With MACE-MPA-0 (machine-learned potential), we obtain for Ta2PtPd4 (C2/m, monoclinic) a volume of 15.8 Å³ per atom. Calculations on La5Si2O12 (C2/m, monoclinic) with HSE06 yield a volume of 14.3 Å³ per atom. Calculations on WIr2Al (P4/mmm, tetragonal) with MS-PBEl yield a volume of 14.1 Å³ per atom. Calculations on LaY4Al5 (P4/mmm, tetragonal) with PBEsol yield a volume of 23.4 Å³ per atom. Calculations on HfSn3S8 (Cm, monoclinic) with r2SCAN+D3(BJ) yield a volume of 22.9 Å³ per atom. With PET-OMat-S (machine-learned potential), we obtain for Fe4NiInGa (Cm) a volume of 13.1 Å³ per atom. Calculations on Ga8N2AsP3Sb2 (C2, monoclinic) with PBEsol yield a volume of 19.3 Å³ per atom. With PET-MAD-S 1.6 (machine-learned potential), we obtain for RaCa2As2 (P-3m1, trigonal) a volume of 34.5 Å³ per atom. With PET-MAD-S 1.6 (machine-learned potential), we obtain for HfGaAl (P4/nmm, tetragonal) a volume of 17.4 Å³ per atom. Calculations on Cs2AuH5 (I4mm, tetragonal) with SevenNet-l3i5 (machine-learned potential) yield a volume of 23.0 Å³ per atom. With SevenNet-0 (machine-learned potential), we obtain for Ga2AlAs2P (F222, orthorhombic) a volume of 18.4 Å³ per atom. In the lab, NbSe2 (P-6m2) shows a volume of 22.24 Å³/atom (diffraction). With rVV10, we obtain for NbSe2 (Cmcm, orthorhombic) a volume of 23.1 Å³ per atom. With r²SCAN, we obtain for Mn2Fe3Ni3 (P4mm, tetragonal) a volume of 12.0 Å³ per atom. In experiments on NaAlAsO4F (C2/c), the volume is 10.93 Å³/atom (diffraction). With r²SCAN, we obtain for durangite (NaAlAsO4F) a volume of 11.1 Å³ per atom. With PBEsol, we obtain for CaMg5P4 (P-3m1, trigonal) a volume of 20.2 Å³ per atom. With PBEsol, we obtain for La4B2O3N2 (Cm, monoclinic) a volume of 14.2 Å³ per atom. With PBEsol, we obtain for Co3PtNi2 (P3m1, trigonal) a volume of 11.5 Å³ per atom. Calculations on Sc7TiMo2Al6 (C2, monoclinic) with PET-OMAD-S (machine-learned potential) yield a volume of 18.2 Å³ per atom. When LiCrGe2O6 (P21/c) is measured, the volume is 10.79 Å³/atom (295 K, diffraction). With rigid-ion Morse (force field), we obtain for LiCrGe2O6 (C2/c, monoclinic) a volume of 11.6 Å³ per atom. Calculations on Z-phase TaCrN (P4/nmm) with HISS yield a volume of 10.8 Å³ per atom. In experiments on CaBe2N2 (I4/mcm), the volume is 10.64 Å³/atom (diffraction). Calculations on CaBe2N2 (I4/mcm, tetragonal) with HSE06 yield a volume of 10.5 Å³ per atom. With PBEsol, we obtain for Ba2UNiO6 (Fm-3m) a volume of 14.0 Å³ per atom. Calculations on SiTe (Cmc21) with PET-OMat-S+D3(BJ) (machine-learned potential) (remark: doubtful: it relaxed to a cell whose proportions differ from the given one's by over 8%) yield a volume of 26.8 Å³ per atom. With PET-MAD-S 1.6 (machine-learned potential), we obtain for AlInGa2As4 (P-42m) a volume of 24.2 Å³ per atom. With MACE-MPA-0 (machine-learned potential), we obtain for Ca4MnHgO6 (C2/m, monoclinic) a volume of 13.8 Å³ per atom. Calculations on MgHg4Se2S2Te (C2, monoclinic) with r²SCAN yield a volume of 28.5 Å³ per atom. Calculations on Rh2CuAl3 (P2/m, monoclinic) with r²SCAN yield a volume of 13.2 Å³ per atom. With PET-OMat-S+D3(BJ) (machine-learned potential), we obtain for Zr2Br3ClI4 (P1) a volume of 35.6 Å³ per atom. Calculations on Ti3CrN4 (R-3m, rhombohedral) with PBEsol yield a volume of 9.1 Å³ per atom. Calculations on Ti2Fe (I4/mmm) with r²SCAN yield a volume of 14.0 Å³ per atom. With r²SCAN, we obtain for La2YIrO7 (Ama2) a volume of 13.9 Å³ per atom. With PET-OMAD-S (machine-learned potential), we obtain for Hf3ZrC2N2 (R3m) a volume of 11.9 Å³ per atom.